{"formula": "GaInS2", "sg": "#160", "case": "on the lattice of InGaSe2", "xc": "r2SCAN+D3(BJ)", "calculated Eg^dir [eV]": 1.033}
{"formula": "Au4RhMg2", "sg": "#139", "xc": "optB86b-vdW", "electronic DOS in a window of about ±0.2 eV centered on the Fermi energy [states/eV per atom]": 0.340}
{"formula": "Ca2HgNAs", "sg": "P4/mmm", "xc": "DFT-HSE06", "K0 [GPa]": 70}
{"formula": "AgRuTiY", "sg": "#99", "xc": "DFT-HSE06", "electronic DOS in a window of about ±0.2 eV centered on the Fermi energy [states/eV per atom]": 0.638, "average electron speed at the Fermi level [10⁵ m/s]": 3.431}
{"formula": "Zn2Cd3SSe4", "sg": "Imm2", "case": "+1.5% biaxial strain in the (001) plane, other dimensions held", "xc": "PET-OMAD-S+D3(BJ) (machine-learned potential)", "lowest optical phonon frequency at Γ (imaginary shown as negative) [cm-1]": 37.29}
{"formula": "SO2", "sg": "P21", "case": "at 3 GPa", "xc": "rVV10", "calculated band-gap energy [eV]": 1.76}
{"formula": "cubic diamond (C)", "case": "+1.2% uniaxial strain along [111]", "xc": "r2SCAN+D4", "volume per atom [Å³ per atom]": 5.7, "expt.": "unstrained C (Fd-3m): volume = 5.67 Å³/atom (293 K, diffraction)"}
{"formula": "In6Zr3HfMg2", "sg": "#107", "case": "at 4.5 GPa", "xc": "TM", "volume per atom [Å³ per atom]": 20.5}
{"formula": "Ti2CAs", "sg": "#160", "xc": "DFT-r2SCAN", "a-axis lattice constant [Å]": 3.162, "c-axis length [Å]": 18.39, "D_calc [g/cm^3]": 5.715, "average nearest-neighbor distance [Å]": 2.270}
{"formula": "Zn2MgO3", "sg": "#119", "case": "at 8 GPa", "xc": "DFT-r2SCAN", "ΔV/V [%]": -4.946}
{"formula": "1T-HfTe2", "sg": "P-3m1", "case": "at 1.5 GPa", "xc": "rev-vdW-DF2", "remark": "without LO-TO splitting", "highest-frequency Γ mode without LO–TO splitting [cm-1]": 187}
{"formula": "La4PdPtSi6", "sg": "C2", "xc": "MACE-MPA-0 (machine-learned potential)", "Hill shear modulus [GPa]": 48.69, "polycrystalline Young's modulus (Hill) [GPa]": 123.3, "Γ-point frequency of the computational cell's topmost phonon branch [cm-1]": 369.7, "mixing enthalpy with respect to Imm2 La2PdSi3 and Imm2 La2PtSi3 [meV/atom]": -1.450, "VRH Poisson's ratio": 0.266, "aggregate compressional wave velocity VP [km/s]": 4.848}
{"formula": "PdIrO4", "sg": "#65", "case": "+0.75% biaxial strain in the (001) plane", "xc": "MS2", "total magnetic moment per atom [μB/atom]": 0.20}
{"formula": "TaTiAl", "sg": "#129", "xc": "PBEsol+DMFT", "maximum PM-phase persistent d-shell moment [μB]": 0.203, "largest instantaneous d-electron local moment [μB]": 1.629, "quasiparticle mass enhancement": 1.127}
{"formula": "CuBS2", "sg": "I-42d", "case": "-0.5% uniaxial strain along [110]", "xc": "HISS", "calculated Eg^dir [eV]": 3.256, "expt.": "unstrained CuBS2 (I-42d): band gap = 3.61 eV (powder, UV-Vis diffuse reflectance)"}
{"formula": "GaCuHf2", "sg": "#38", "xc": "PET-OMat-S (machine-learned potential)", "volume per atom [Å³ per atom]": 17.9}
{"formula": "Mg3BaTe4", "sg": "#194", "xc": "DFT-PBEsol", "me* [m_e]": 0.31}
{"formula": "AgPtNaGe2", "sg": "#119", "xc": "DFT-PBEsol", "D_calc [g/cm^3]": 8.154, "average nearest-neighbor distance [Å]": 2.670, "a-axis lattice constant [Å]": 4.348, "c-axis length [Å]": 10.15, "avg. NN distance at the Na site (16 neighbors) [Å]": 3.329}
{"formula": "ScAlO3", "sg": "P21/m", "xc": "vdW-DF-C09", "remark": "doubtful", "hole conductivity effective mass (directional harmonic mean) [m_e]": 2.198}
{"formula": "Mg2BC2", "sg": "I4/mmm", "xc": "optB86b-vdW", "volume per atom [Å³ per atom]": 11.5}
{"formula": "LuLaC2", "sg": "R-3m", "xc": "MS0", "remark": "doubtful", "average electron speed at the Fermi level [10⁵ m/s]": 3.174}
{"formula": "Zn3Be2Se5", "sg": "#160", "xc": "DD-r2SCANH+SOC", "calculated Eg^dir [eV]": 3.414}
{"formula": "ZnIn4Sb4S", "sg": "R3m", "xc": "HISS", "volume per atom [Å³ per atom]": 31.8}
{"formula": "W2IrNi", "sg": "Pmm2", "case": "+1.5% uniaxial strain along [100]", "xc": "DFT-r2SCAN", "remark": "without LO-TO splitting", "highest-frequency Γ mode without LO–TO splitting [cm-1]": 227}